We ran PBEsol on monoclinic LaY₃O₆(010) surface (Cm) (slab thickness = 7.3 Å) and found that its ionization energy is 4.1 eV.
When a two-dimensional structure of hexagonal GaS (P6₃mc) (3 monolayers) is calculated with RPBE+D3, the ionization energy is 5.5 eV. In the lab, GaS (P63/mmc) shows an ionisation energy of 6.5 eV (ultraviolet photoemission in ultrahigh vacuum).
When the (110) surface of HfSiO4 (I41/amd) (4.7 Å film) is calculated with PBE0@PBE, the ionization energy is 9.5 eV.
When 4H-SiC(10-10) surface (P6₃mc) (hydrogen-terminated film, 10.7 Å thick) is calculated with LDA, the ionization energy is 5.0 eV.
When tetragonal ZrO₂(100) surface (P4₂/nmc) (slab thickness = 9.1 Å) is calculated with PBE, the ionization energy is 5.1 eV.
We ran r2SCAN on the (11-20) surface of In3GaN4 (R3m) (8.6 Å film) and found that its ionization energy is 5.3 eV.
We ran r2SCAN on the (11-20) surface of Si2GeSn (P3m1) (6.2 Å film, hydrogen-capped) and found that its ionization energy is 5.2 eV.
When a two-dimensional structure of rhombohedral Bi₂Te₃ (R-3m) (3 monolayers) is calculated with r2SCAN+D4, the ionization energy is 5.0 eV. As measured, Bi2Te3 (R-3m) has an ionisation energy of 5.3 eV (photoemission threshold).